monoclinic Au6In3Sb2 (001) (P21/c, monoclinic), slab thickness = 4.9 Å
functional: r2SCAN
theoretical Eg: 0.00 eV

rhombohedral YScAl2N4 (11-20) (R3m, rhombohedral), slab thickness = 4.7 Å
functional: rev-vdW-DF2
remark: doubtful: it includes the strain energy of another functional's geometry
γ_surf: 2.52 J/m²

ScInS3 (Cmc21), sheet, 1 layer
functional: LDA
electron affinity (EA): 4.83 eV

monoclinic Pd4Cu3Sn2 (C2/m, monoclinic)
functional: r2SCAN
cell parameter a: 8.286 Å
b-axis length: 4.064 Å
cell parameter along the c axis: 8.214 Å
crystal density: 10.52 g cm⁻³
mean distance to the closest neighbouring atom: 2.651 Å
angle between the a and c axes of the conventional cell: 102.9 °

rhombohedral NaTaO3 (R3c, rhombohedral)
functional: PBEsol
mean atomic volume: 11.9 Å^3/atom
expt.: NaTaO3 (Pnma): volume 11.74 Å³/atom (diffraction)

Bi2Si2O7 (C2/m)
functional: PBEsol
theoretical largest energy gap near the Fermi level: 2.300 eV
theoretical HOMO-LUMO energy gap ΔEHL: 2.300 eV

orthorhombic LuMnO3 (Pnma, orthorhombic), lead substituting for manganese, Pb doping level: 12.5%
functional: r2SCAN+rVV10
total spin moment ms of the cell: 27 Bohr magnetons
largest single-site spin moment (m_max): 3.473 Bohr magnetons

W2Pt4Ni3, (100) film, about 8 Å thick (on the ordered crystal's own axes), with Cu for the outermost Ni
functional: HSE06
E_vac − EF: 4.06 eV

trigonal InAl4BAs6 (P3m1, trigonal), titanium substituting for indium, 1 out of 4
functional: TM
remark: doubtful: it includes the strain energy of another functional's geometry
substitution energy E_sub: -0.36 eV

rhombohedral CsTcCl6 (R-3m, rhombohedral)
functional: PBEsol
electronic density of states near the Fermi level (within about 0.4 eV): 0.865 states/eV per atom

rhombohedral PdCuF6 (R-3, rhombohedral), cadmium substituting for copper, 1 out of 4
functional: r2SCAN
spin polarisation of the electronic states near the Fermi level: -99.46 %
total spin moment ms of the cell: 3 Bohr magnetons
largest single-site spin moment (m_max): 0.833 Bohr magnetons

MgCoF4 (Cmmm), O substituting for F (next to 1 Co and 2 Mg), under +1% of biaxial strain in the (001) plane ({001} on the underlying tetragonal axes), 12.5% O
functional: SCAN
remark: doubtful
theoretical largest energy gap near the Fermi level: 0.700 eV

hexagonal Ti5In3 (P63/mcm, hexagonal), neutral vacant titanium site (8-fold site), In-rich limit, 32-atom supercell
functional: PBEsol
E_form: 1.47 eV

tetragonal V5MoMn4 (P4/mmm, tetragonal)
functional: AM05
electronic density of states near the Fermi level (within about 0.2 eV): 0.601 states/eV per atom

orthorhombic La3Bi7 (010) (Cmmm, orthorhombic), slab thickness = 13.1 Å
functional: PBEsol
γ_surf: 0.59 J/m²

rhombohedral CrTi2ZrN4 (11-20) (R3m, rhombohedral), slab thickness = 6.1 Å
functional: PBEsol
E_vac − EF: 3.39 eV

WRu5 (P-62m)
functional: PBEsol
bulk elastic modulus: 343 GPa

trigonal HgZnSeTe (11-20) (P3m1, trigonal), slab thickness = 4.3 Å
functional: PBEsol
IP: 5.54 eV

orthorhombic Ba2PbF6 (100) (Immm, orthorhombic), slab thickness = 4.3 Å
functional: HSE06
γ_surf: 0.33 J/m²

cubic ordered Ba0.25Sr0.75O (Pm-3m, cubic), phosphorus substituting for oxygen (next to 6 Sr), 1 out of 16
functional: PBEsol
total spin moment ms of the cell: 1 Bohr magnetons

Al2MoO6 (P42/mnm)
functional: PBEsol
formation energy: -2.57 eV atom⁻¹

hexagonal Rh3Sn (10-10) (P63/mmc, hexagonal), slab thickness = 9.6 Å
functional: r2SCAN
electronic density of states near the Fermi level (within about 0.2 eV): 0.804 states/eV per atom

tetragonal MgLa2CoC (P4/mmm, tetragonal), iron substituting for cobalt, 1 out of 6
functional: r2SCAN+rVV10
electronic density of states near the Fermi level (within about 0.4 eV): 0.618 states/eV per atom

D019 Fe3Ga (10-10), slab thickness = 8.8 Å
functional: PBEsol
electronic density of states near the Fermi level (within about 0.2 eV): 1.050 states/eV per atom
spin polarisation of the electronic states near the Fermi level: -9.77 %
largest single-site spin moment (m_max): 2.358 Bohr magnetons